formula & space group & system & functional & remark & result & measured \\
\hline
In$_3$GaP$_3$As & Cm & +2.4% biaxial strain in the (001) plane & HSE06 & - & d$_{max}$ from In to its first coordination shell 2.652 angstrom; (001) out-of-plane strain -1.948 % & - \\
MgP$_4$ & P2$_1$/c & - & HSE06 & - & a-axis lattice constant 5.159 angstrom; unit-cell parameter b 5.080 angstrom; lattice parameter c 7.525 angstrom; crystal density 2.524 g/cc; average nearest-neighbour interatomic distance 2.261 angstrom; lattice angle β of the conventional cell 98.49 degrees & a = 5.144, b = 5.085, c = 7.526 Å (on the paper's own axes), density = 2.56 g/cm³ (CdP4 type, powder, directly measured density) \\
BeTe & P42/mnm & +1% uniaxial strain along [110] & HSE06 & - & theoretical VBM–CBM gap 2.63 eV & unstrained BeTe (zincblende, F-43m): band gap = 2.7 eV \\
Mg$_2$GeSiSb$_4$ & I-4 & - & AK13 & - & mean high-frequency relative permittivity 9.915; mean long-wavelength refractive index 3.149 & - \\
SiO$_2$ & P2$_1$/c & +1.5% biaxial strain in the (100) plane, other dimensions held & PBEsol & - & lowest zone-centre optic mode frequency (negative when imaginary) 25.14 cm-1; mean high-frequency relative permittivity 2.222; mean long-wavelength refractive index 1.491 & unstrained SiO2 (amorphous): refractive index = 1.46 (infrared); unstrained SiO2 (α-quartz, P3121): electronic permittivity = 2.4 \\
Al$_4$Sn$_2$TeS & I-4 & - & HSE06 & doubtful & hole effective mass (harmonic mean over directions) 0.506 mₑ & - \\
ZrAgZnIn & P4mm & - & PBEsol & - & heat of formation -0.22 eV/atom & - \\
WAu$_5$ & Cmmm & - & BLYP & - & N(E) within ~0.2 eV of E$_F$ 0.825 states/eV per atom & - \\
Ni4AlGe3 & Im-3m & - & LDA & - & speed of sound (shear waves, polycrystal) 2.021 km s⁻¹; θ$_D$^el 298.1 K & - \\
Cd4Co & I4/m & +1.5% biaxial strain in the (001) plane & PET-OMat-S (machine-learned potential) & - & lowest zone-centre optic mode frequency (negative when imaginary) 34.37 cm-1 & - \\
Ga4SnSb2Te & I-42m & at 8 GPa & r2SCAN & without LO-TO splitting & highest-frequency Γ mode without LO–TO splitting 271 cm-1 & - \\
YAsO$_3$ & R3m & - & LDA & - & total (electronic + ionic) dielectric constant 7.3 & - \\